First-principles data

| formula | space group | case | theory | remark | highest phonon wavenumber at q = 0 (without LO–TO splitting) [cm⁻¹] | measured |
|---|---|---|---|---|---|---|
| Na3As | P63/mmc | - | PW91 | without LO-TO splitting | 204 | - |
| B20 CoGe | P213 | - | DFT-PBE | without LO-TO splitting | 285 | - |
| GaAlN2 | P3m1 | +2% biaxial strain in the (0001) plane | DFT-PBE | without LO-TO splitting | 736 | - |
| alpha-LiAlO2 | R-3m | +2.4% uniaxial strain along [1-100] | rigid-ion Morse (force field) | without LO-TO splitting | 839 | - |
| AgCuPdGe | No. 216 | - | DFT-PBEsol | without LO-TO splitting | 173 | - |
| Hf2ZrWN4 | No. 65 | - | PET-OMat-S (machine-learned potential) | without LO-TO splitting | 538 | - |
| WNbSe4 | No. 164 | - | GFN1-xTB (tight binding) | without LO-TO splitting | 303 | - |
| HfTaN2 | No. 187 | - | SevenNet-0 (machine-learned potential) | without LO-TO splitting | 624 | - |
| Cd2GeSiO6 | R3 | +2.4% uniaxial strain along [0001], other dimensions held | DFT-r2SCAN | without LO-TO splitting | 728 | - |
| MoSeTe | R3m | - | PBE+D3(BJ) | without LO-TO splitting | 316 | - |
| epsilon-FeSi | P213 | -0.8% uniaxial strain along [111] | DFT-r2SCAN | without LO-TO splitting | 497 | unstrained FeSi (cubic, P213): highest zone-centre phonon 466 cm⁻¹ (single crystal, 20 K, infrared reflectivity with Kramers-Kronig analysis) |
| TaWCo | No. 156 | - | PET-OMat-S (machine-learned potential) | without LO-TO splitting | 213 | - |